Calculated properties

GW (G0W0@HSE06) run on chalcopyrite CdGeAs2, start: HSE06 finished: calculated band gap = 0.53 eV [experiment: band gap 0.53 eV (0 K)]
DD-RSH-CAM with spin-orbit coupling run on InAl4N5 (Cmc2_1, no. 36) finished: calculated band gap = 4.82 eV [experiment: Al0.8In0.2N (alloy, P63mc): band gap 4.44 eV (film, in the basal plane, 300 K, spectroscopic ellipsometry)]
r2SCAN+rVV10 run on NiRhAl2 (P4/mmm) finished: calculated band gap = 0.00 eV
HSE06 run on Mn5Ge4O18 (C2/m, no. 12) finished: calculated band gap = 2.78 eV
HSE06 run on willemite-II Si3N4 (I-43d, no. 220) finished: calculated band gap = 5.53 eV [experiment: Si3N4 (amorphous): band gap 5.0 eV (298 K)]
HSE06 run on Cu2HgSnTe2S2 (C2) finished: calculated band gap = 0.56 eV
r2SCAN+U run on Er8WMo7O24 (P1, no. 1) (remark: 4f levels left out) finished: calculated band gap = 2.83 eV
HSE06 run on GdBiV5O14(PO4) (P1, no. 1) finished: calculated band gap = 3.96 eV
r²SCAN run on ScPdSi (Pnma, no. 62) finished: calculated band gap = 0.00 eV [experiment: band gap 0 eV (a metal, no gap)]
HSE06 run on Ba3PO2N2F (C2/c, no. 15) finished: calculated band gap = 4.23 eV
GW (G0W0@HSE06) run on CaCuP (P63/mmc), start: HSE06 finished: calculated band gap = 0.48 eV [experiment: CaCuP (hexagonal, planar Cu-P sheets, P63/mmc): optical gap 2.5 eV (film, optical transmission and reflection)]
r2SCAN+rVV10 run on NaSi (C2/c) finished: calculated band gap = 1.41 eV